baddeleyite-type titanium(IV) oxide / GGA-PBEsol / computed minimum direct band gap 2.313 eV [observed: TiO2 (anatase, I41/amd): smallest direct gap 3.5 eV]
Al1 Ga1 In2 O6 (space group R3, No. 146) / HSE06@PBE / computed minimum direct band gap 3.958 eV
dicesium tin hexaiodide double perovskite / TPSS / computed minimum direct band gap 0.388 eV
zinc metasilicate (ZnSiO3) (space group Ibam, No. 72), +1% equibiaxial strain in (100) / PBE0@PBE / computed minimum direct band gap 6.318 eV
Cl6 Co1 Ir1, 2D slab, +0.75% equibiaxial in-plane strain / TPSS / computed minimum direct band gap 1.105 eV
Ba1 Bi1 Cd1 F1 (space group P4/nmm, No. 129), uniaxially strained by -1% along [001] / GGA-PBE / computed minimum direct band gap 0.167 eV
Al1 As4 Li1 Sn2 (space group I-4, No. 82), pressurized to 3 GPa / GGA-PBE / computed minimum direct band gap 0.719 eV
matlockite-type BaFI (space group P4/nmm, No. 129), [110] axis strained by -2.25%, remaining dimensions unchanged / r²SCAN / computed minimum direct band gap 4.433 eV
ordered Ga0.5Al0.5N (space group P3m1, No. 156), uniaxially strained by -2.25% along [11-20] / HSE06@PBE / computed minimum direct band gap 4.329 eV
ordered WS0.5Se1.5 (space group P-6m2, No. 187), uniaxially strained by -2% along [11-20] / DFT-LDA / computed minimum direct band gap 1.292 eV
rock-salt CaTe (space group Fm-3m), +2% uniaxial strain along [001] / HSE06@PBE / computed minimum direct band gap 3.544 eV
t-tellurium / PBE+D3 (remark: doubtful: the gap is so narrow that the bands may be crossed or inverted) / computed minimum direct band gap 0.102 eV [observed: band gap 0.32 eV (300 K, direct)]
Ag1 Cd1 O4 P1 (space group Cmcm, No. 63) / GGA-PBEsol / computed minimum direct band gap 1.695 eV
Bi2Se2Te, sheet, -0.75% biaxial strain in its plane / HSE06@PBE / computed minimum direct band gap 1.772 eV
InGaAl2Sb4 (space group Pmm2) / GGA-PBEsol / computed minimum direct band gap 0.487 eV
ZrTiSe4 (space group P21/m) / B3LYP / computed minimum direct band gap 1.558 eV
Ba1 O6 Pb1 Ti2 (space group Pmm2, No. 25) / PBEsol0 / computed minimum direct band gap 4.114 eV
GeSi2O6 (space group C222), -1.6% biaxial strain in the (010) plane / HSE06@PBE / computed minimum direct band gap 6.424 eV
As2 K2 S6 Sn1 (space group P-3, No. 147), [11-20] axis strained by +1.5%, remaining dimensions unchanged / HSE03 / computed minimum direct band gap 2.201 eV
zirconium(IV) iodide (ZrI4) (space group P-43m, No. 215) / PBE0@PBE / computed minimum direct band gap 4.652 eV
ordered AlSe0.5S0.5 (space group P-6m2, No. 187), -1.5% equibiaxial strain in (0001) / GW (G0W0 from PBE) / computed minimum direct band gap 3.268 eV
high-temperature tetragonal niobyl phosphate, -3% equibiaxial strain in (001) / r²SCAN / computed minimum direct band gap 4.181 eV
Ta2O5 (space group Cmmm), +3% uniaxial strain along [100] / GW (G0W0 from PBE) / computed minimum direct band gap 3.845 eV [observed: unstrained Ta2O5 (Amm2): band gap 4.0 eV (powder, diffuse reflectance)]
ordered Sc0.5Al0.5N (space group P3m1, No. 156), pressurized to 15 GPa / GW (G0W0 from PBEsol) / computed minimum direct band gap 3.310 eV
Al2 Ga1 In1 O6 (space group Cm, No. 8) / PBEsol+D3(BJ) / computed minimum direct band gap 2.799 eV
Ga1 In1 S1 Se1 (space group P-6m2, No. 187), pressurized to 2 GPa / r2SCAN0 / computed minimum direct band gap 2.521 eV
Mo1 Se2 Te2 W1 (space group P3m1, No. 156) / HSE06@PBE / computed minimum direct band gap 0.997 eV
ordered In0.5Al0.5N (space group P-4m2, No. 115) / GGA-PBE / computed minimum direct band gap 1.028 eV [observed: In0.5Al0.5N (alloy, wurtzite, P63mc): optical gap 2.56 eV (film, sputtered on sapphire, degenerate n-type 10^20-10^21 cm-3, Burstein-Moss shifted)]
ScB3O6 (space group C2) / GW (G0W0 from PBE) / computed minimum direct band gap 7.891 eV
yttrium metaborate (YB3O6) (space group Ibam, No. 72), -1.2% equibiaxial strain in (100) / HSE06@PBE / computed minimum direct band gap 7.372 eV
Al1 Ga5 N6 (space group P31m, No. 157), uniaxially strained by -2% along [11-20] / HSE06@PBE / computed minimum direct band gap 3.305 eV
quartz (silicon(IV) oxide) (space group P3221, No. 154) / MS2 / computed minimum direct band gap 6.393 eV [observed: SiO2 (P42/mnm): optical gap 8.75 eV (single crystal, 290 K, optical absorption threshold)]